First-principles data

* Cd3ZnSe2Te2 [P3m1]: PET-OMat-S (machine-learned potential) (remark: without LO-TO splitting) highest optical phonon frequency at Γ 182 cm^-1
* Cd3In [Pm-3m]: LDA (remark: without LO-TO splitting) highest optical phonon frequency at Γ 127 cm^-1
* LaBiO2Se [P21/m]: MACE-MPA-0 (machine-learned potential) (remark: without LO-TO splitting) highest optical phonon frequency at Γ 392 cm^-1
* Cd4SSe2Te [Pmm2]: PET-OMAD-S (machine-learned potential) (remark: without LO-TO splitting) highest optical phonon frequency at Γ 248 cm^-1
* Sc3Zn2Sn [P4/mmm]: SevenNet-0 (machine-learned potential) (remark: without LO-TO splitting) highest optical phonon frequency at Γ 178 cm^-1
* ZrNbAl [P63/mmc]: HSEsol (remark: without LO-TO splitting) highest optical phonon frequency at Γ 360 cm^-1
* KRhS2 [P-3m1]: r2SCAN (remark: without LO-TO splitting) highest optical phonon frequency at Γ 326 cm^-1
* 1T-SnSe2 [P-3m1]: r²SCAN+D3(BJ) (remark: without LO-TO splitting) highest optical phonon frequency at Γ 251 cm^-1
* MgCdZnSe3 [Cm]: PBEsol (remark: without LO-TO splitting) highest optical phonon frequency at Γ 285 cm^-1
* LaAgOSe [P4/nmm]: PBEsol (remark: without LO-TO splitting) highest optical phonon frequency at Γ 428 cm^-1
* KCdSbCl6 [P312], -2% biaxial strain in the (0001) plane: optPBE-vdW (remark: without LO-TO splitting) highest optical phonon frequency at Γ 244 cm^-1
* Sr2ScO3Cl [P4/nmm]: SevenNet-l3i5+D3(BJ) (machine-learned potential) (remark: without LO-TO splitting) highest optical phonon frequency at Γ 652 cm^-1
* PtZnSi [P4/nmm]: SevenNet-0 (machine-learned potential) (remark: doubtful: it relaxed to a cell whose proportions differ from the given one's by over 8%; without LO-TO splitting) highest optical phonon frequency at Γ 286 cm^-1
* Ba2Zn2Al [Immm], fixed Sr2Zn2Al cell: r2SCAN (remark: without LO-TO splitting) highest optical phonon frequency at Γ 283 cm^-1
* Mn4Al3GaGe4 [I4mm]: r2SCAN (remark: without LO-TO splitting) highest optical phonon frequency at Γ 350 cm^-1
* AgGaSe2 [R-3m]: r2SCAN (remark: without LO-TO splitting) highest optical phonon frequency at Γ 209 cm^-1; vs expt.: AgGaSe2 (I-42d): highest zone-centre phonon = 252.1 cm⁻¹ (polarised infrared spectroscopy)
* KBrF2 [P63/mmc]: PET-MAD-S 1.6 (machine-learned potential) (remark: without LO-TO splitting) highest optical phonon frequency at Γ 490 cm^-1
* ScV2B6 [P6/mmm]: PET-OMat-S (machine-learned potential) (remark: without LO-TO splitting) highest optical phonon frequency at Γ 960 cm^-1
* TiPtAl [P63/mmc], +2.4% uniaxial strain along [11-20], other dimensions held: r2SCAN (remark: without LO-TO splitting) highest optical phonon frequency at Γ 331 cm^-1
* AlCoCuNi [Pmmm]: PBEsol (remark: without LO-TO splitting) highest optical phonon frequency at Γ 356 cm^-1
* In2Al2PAs3 [P-4m2], -1% biaxial strain in the (110) plane: HSE12 (remark: without LO-TO splitting) highest optical phonon frequency at Γ 384 cm^-1
* TiAl7 [Fm-3m]: PET-OMat-S (machine-learned potential) (remark: without LO-TO splitting) highest optical phonon frequency at Γ 324 cm^-1
* CdPt5P [P4/mmm]: PBEsol (remark: without LO-TO splitting) highest optical phonon frequency at Γ 336 cm^-1
* HfZr2 [P6/mmm], biaxially strained by -1.5% in the (0001) plane, cell otherwise fixed: AM05 (remark: without LO-TO splitting) highest optical phonon frequency at Γ 178 cm^-1
* RbNaSc2S4 [P-6m2]: r2SCAN (remark: without LO-TO splitting) highest optical phonon frequency at Γ 378 cm^-1
* La4S2TeSeH4 [C2/m], (001) in-plane biaxial strain of +2.4%: PBEsol (remark: without LO-TO splitting) highest optical phonon frequency at Γ 1076 cm^-1
* Cs2MgH4 [I4/mmm], (100) in-plane biaxial strain of -2.4%: r2SCAN (remark: without LO-TO splitting) highest optical phonon frequency at Γ 1096 cm^-1
* CoPtSi4 [R-3m]: PBEsol (remark: without LO-TO splitting) highest optical phonon frequency at Γ 378 cm^-1
* La2Ag3In [Cm]: PET-OMat-S (machine-learned potential) (remark: without LO-TO splitting) highest optical phonon frequency at Γ 147 cm^-1
* Cd4Hg2STe5 [P3m1], (0001) in-plane biaxial strain of -2%: PBEsol (remark: without LO-TO splitting) highest optical phonon frequency at Γ 264 cm^-1
* KBeSb [P-6m2]: HSEsol (remark: without LO-TO splitting) highest optical phonon frequency at Γ 522 cm^-1
* HfSb2 [P4/nmm], [110]–[001] shear strain: +6.75%: HSE06 (remark: without LO-TO splitting) highest optical phonon frequency at Γ 204 cm^-1